DFT results

formula & space group & system & measured & method & remark & result \\
\hline
In$_5$P$_2$Sb$_3$ & Imm2 & - & - & PET-OMAD-S (machine-learned potential) & - & formation energy from the elements -0.10 eV per atom \\
Co-Pt-Ni compound Co$_2$PtNi$_3$ & P3m1 & -3.6% (0001) biaxial strain & - & TASK & - & magnetization M 1.03 μB/atom \\
C$_5$H$_{10}$CdN$_4$O$_4$S$_2$ & P2$_1$2$_1$2$_1$ & at p = 6 GPa & - & rVV10 & - & V/N 9.3 Å³ per atom \\
Cd$_3$SnS$_3$Te & Amm2 & lattice parameters set to Pb$_3$SnS$_3$Te values & - & WC & - & average DOS within approximately ±0.2 eV of the Fermi level 0.070 states/eV per atom \\
Fe6TeSSe & Cm & - & - & DFT-PBEsol & - & magnetization M 1.04 μB/atom \\
Ge$_4$SSe$_3$ & Pm & uniaxial strain ε = +2% along [010] & GeS0.25Se0.75 (alloy, Pnma): band gap = 1.27 eV (nanostructure, diffuse reflectance) & GW (G0W0 from PBE) & - & theoretical band-gap energy 1.37 eV \\
γ-InSe & - & -2.4% (10$\bar{1}$0) biaxial strain & unstrained InSe (rhombohedral, R3m): smallest direct gap = 1.35 eV & GW (G0W0 from r2SCAN) & - & theoretical minimum direct band gap 1.339 eV \\
SrCa2Ga4O9 & R32 & - & - & MACE-MPA-0+D3(BJ) (machine-learned potential) & - & V/N 11.8 Å³ per atom \\
Ru2RhNi2Ga5 & R-3m & +1% uniaxial strain along [0001], other dimensions held & - & DFT-PBEsol & - & R at 589 nm 47.71 %; real part of the complex refractive index at 589 nm 2.921; optical constant k at λ = 589 nm 2.640; real part of the complex refractive index at 193 nm 2.418; optical constant k at λ = 193 nm 2.521 \\
Ba$_6$IrO (barium iridium oxide) & P$\bar{3}$1m & - & - & SevenNet-l3i5 (machine-learned potential) & - & V/N 52.6 Å³ per atom \\
Ti$_6$Ga$_2$O (titanium gallium oxide) & Fm$\bar{3}$m & - & - & MACE-MPA-0 (machine-learned potential) & - & bulk modulus K 153 GPa \\
1T-Li$_2$NiO$_2$ & - & collinear up-up-down state & - & r2SCAN50 & - & magnetization M 0.13 μB/atom \\
Ag7Pb & Fm-3m & - & - & PET-OMat-S (machine-learned potential) & - & V/N 19.2 Å³ per atom \\
Sr-Pd-Zn-Ga compound Sr$_2$Pd$_3$ZnGa$_4$ & P$\bar{4}$m2 & lattice parameters set to Sr$_2$Au$_3$ZnGa$_4$ values & - & hybrid DFT (HSE06) & - & average DOS within approximately ±0.2 eV of the Fermi level 0.473 states/eV per atom \\
Ru$_3$In$_2$B$_2$ (ruthenium indium boride) & Cmmm & - & - & DFT (LDA) & doubtful: it includes the strain energy of another functional's geometry & formation energy from the elements -0.05 eV per atom \\
Nb-Mo compound NbMo$_8$ & I4/mmm & - & - & MACE-MPA-0 (machine-learned potential) & - & stiffness matrix element C44 79.97 GPa; ν (Hill average) 0.342; polycrystalline longitudinal sound velocity 6.713 km s⁻¹; speed of sound (shear waves, polycrystal) 3.294 km s⁻¹; Debye temperature Θ$_D$ from the average sound velocity 437.4 K \\
CoRh6Pd & P4/mmm & - & - & DFT-PBEsol & - & bulk modulus K 268 GPa \\
Ti$_6$Al$_2$O (titanium aluminum oxide) & P$\bar{3}$m1 & at p = 9 GPa & - & DFT (r2SCAN) & - & ΔV/V$_0$ -5.599 % \\
SrCaPt$_2$O$_6$ (strontium calcium platinum oxide) & C2/m & - & - & DFT (r2SCAN) & - & electron band mass 1.14 m₀ \\
UAgAl & P63/mmc & - & - & SevenNet-l3i5 (machine-learned potential) & - & Voigt–Reuss–Hill shear modulus 49.98 GPa; Hill Young's modulus E$_H$ 127.6 GPa; stiffness matrix element C11 160.2 GPa; stiffness matrix element C12 74.59 GPa; stiffness matrix element C13 54.58 GPa; stiffness matrix element C33 170.3 GPa \\
Ru-Ag-Cu compound RuAgCu$_2$ & P2/m & - & - & DFT-PBEsol & - & formation energy from the elements 0.33 eV per atom \\
chalcopyrite AgAlSe$_2$ & I$\bar{4}$2d & - & - & hybrid DFT (HSE06) & - & formation energy from the elements -0.78 eV per atom \\
TaW$_3$Se$_8$ (tantalum tungsten selenide) & P$\bar{6}$m2 & - & - & r2SCAN+D3(BJ) & - & average DOS within approximately ±0.4 eV of the Fermi level 0.200 states/eV per atom \\
Sr-In-Bi compound Sr$_2$InBi$_5$ & Cmmm & sheared by +6.75% between the [100] and [010] axes & - & hybrid DFT (HSE06) & - & shearing stress (τ) 2.005 GPa \\
Nb4W2Si3Ge & Immm & - & - & DFT (r2SCAN) & - & formation energy from the elements -0.46 eV per atom \\
TiMo$_2$TaSi$_4$ (titanium molybdenum tantalum silicide) & Pmm2 & +2.4% (100) biaxial strain & - & SevenNet-0 (machine-learned potential) & - & total energy per atom referenced to zero strain 11.33 meV atom⁻¹; average in-plane normal stress (+ tensile, − compressive) 4.584 GPa \\
EuOBr & P4/nmm & uniaxial [001] strain of +2.4%, laterally clamped & - & HSE06+D3(BJ) & - & magnetization M 2.00 μB/atom \\
Sn$_2$GeSi & R$\bar{3}$m & +2.4% (11$\bar{2}$0) biaxial strain & - & DFT (r2SCAN) & - & unit cell dimension c 43.40 Å; density 4.846 g/cm³; mean nearest-neighbor separation 2.633 Å; shortest Sn–neighbor distance in the first coordination shell 2.651 Å; longest Sn bond length in the first coordination shell 2.769 Å; lattice strain Δd/d$_0$ of the (11$\bar{2}$0) planes -1.457 % \\
NbSb6O12 & R-3 & - & - & SevenNet-l3i5 (machine-learned potential) & - & bulk modulus K 23 GPa \\
Fe-Co compound Fe$_7$Co$_2$ & P$\bar{3}$m1 & - & - & PBEsol+SOC & - & magnetization M 2.28 μB/atom \\
Ca-La-Zn compound CaLaZn & I4mm & - & - & vdW-DF-C09 & - & average DOS within approximately ±0.2 eV of the Fermi level 0.777 states/eV per atom; average band velocity magnitude at E$_F$ 3.133 10⁵ m/s \\
W-Pt compound WPt$_5$ & P4/mmm & at p = 8 GPa & - & DFT-PBEsol & - & average DOS within approximately ±0.2 eV of the Fermi level 1.152 states/eV per atom \\